DFT results

MoS2 (moly disulfide), 2D sheet by r²SCAN -> E_vac − E_VBM 6.1 eV
Bi2S3 (bismuth sulphide) (R-3m), 2D sheet, 3 layers by r2SCAN+D3(BJ) -> E_vac − E_VBM 6.3 eV
CdHgZnTe3 (Imm2), (010) surface, 6.9 Å film by LDA -> E_vac − E_VBM 5.3 eV
ordered Ge0.5Si0.5O2(110) surface (I4_1md), 8.6 Å film by GGA-PBEsol -> E_vac − E_VBM 8.4 eV
LiZnP (F-43m), (110) surface, 18.3 Å film by PBE0@PBE -> E_vac − E_VBM 5.0 eV
In3Te2S, 2D sheet by HSE06@PBE (remark: doubtful) -> E_vac − E_VBM 5.8 eV
magnesium mercury zinc telluride Mg2HgZn2Te5 (R3m), (11-20) surface, 6.8 Å film by PBEsol+D3(BJ) -> E_vac − E_VBM 5.2 eV
Pb2SeS, sheet by revTPSS -> E_vac − E_VBM 4.4 eV
black arsenic, 2D sheet, 2 layers by PBE+D3 -> E_vac − E_VBM 4.4 eV
rutile zinc(II) fluoride(110) surface (P4_2/mnm), 13.3 Å film by GGA-PBEsol -> E_vac − E_VBM 8.2 eV
wurtzite InP (P63mc), (10-10) surface, 3.6 Å film by GGA-PBE -> E_vac − E_VBM 5.5 eV [lab value: InP (F-43m): ionisation energy = 5.7 eV (sum of gap and electron affinity)]
Hf4PtS8Se2 (Cm), sheet, 2 layers by GGA-PBE (remark: doubtful) -> E_vac − E_VBM 6.0 eV
indium gallium aluminum arsenide InGaAlAs3 (Imm2), (010) surface, 10.4 Å film by RPBE -> E_vac − E_VBM 4.9 eV
3C-carborundum(110) surface (F-43m), 6.2 Å film, hydrogen-capped by GGA-PBE -> E_vac − E_VBM 5.2 eV
barium magnesium silicide BaMgSi (P4/nmm), (100) surface, 4.6 Å film by WC -> E_vac − E_VBM 2.0 eV
2H-plumbous iodide (P-3m1), 2D sheet, 2 layers by r2SCAN+rVV10 -> E_vac − E_VBM 6.5 eV
In2SbBi(11-20) surface (R3m), 9.5 Å film by HSE -> E_vac − E_VBM 4.6 eV
Be3ZnSTeSe2(010) surface (Cm), 15.2 Å film by GGA-PBEsol -> E_vac − E_VBM 5.8 eV
GeSiO3 (R-3), sheet, 1 layer by HSE06@PBE -> E_vac − E_VBM 6.7 eV
MgC2 (I4/mmm), (001) surface, 16.9 Å film by r²SCAN -> E_vac − E_VBM 7.0 eV
Ga4AlPAs4(100) surface (Imm2), 4.0 Å film by HSE06@PBE -> E_vac − E_VBM 5.8 eV
alpha-tin(II) oxide (P4/nmm), 2D sheet, 1 layer by LDA -> E_vac − E_VBM 5.7 eV [lab value: SnO (P4/nmm): ionisation energy = 4.65 eV (film, p-type, measured in air, photoelectron spectroscopy in air)]
β-silver aluminium oxide(010) surface, 6.9 Å film by GGA-PBE -> E_vac − E_VBM 5.8 eV
ordered Sc0.5In0.5N(110) surface (P4/mmm), 6.8 Å film by HSE -> E_vac − E_VBM 4.1 eV
Sb2Te2S, 2D sheet by LDA -> E_vac − E_VBM 5.1 eV
ordered Hf0.5Ti0.5O2(001) surface (P2/c), 10.1 Å film by GGA-PBE -> E_vac − E_VBM 6.0 eV
ordered Mg0.5Zn0.5Se, thin film exposing the (11-20) face, about 8 Å thick, with Te for the outermost Se by GGA-PBE -> E_vac − E_VBM 5.9 eV
BiSc3Se2Te2S2, sheet by LDA (remark: doubtful) -> E_vac − E_VBM 6.0 eV
diamond cubic elemental silicon(110) surface, 5.8 Å film, hydrogen-capped by GGA-PBE -> E_vac − E_VBM 4.9 eV
Ag3PS4 (silver orthothiophosphate) (Pmn2_1), (100) surface, 11.3 Å film by HSE06@PBE -> E_vac − E_VBM 6.4 eV
alpha-stannous selenide, 2D sheet, 2 layers by rev-vdW-DF2 -> E_vac − E_VBM 4.6 eV [lab value: SnSe (orthorhombic (GeS-type, Pnma)): ionisation energy = 4.92 eV ((100) face, XPS secondary cut-off)]
WMoTe4 (Pmma), sheet, 2 layers by GGA-PBE -> E_vac − E_VBM 4.7 eV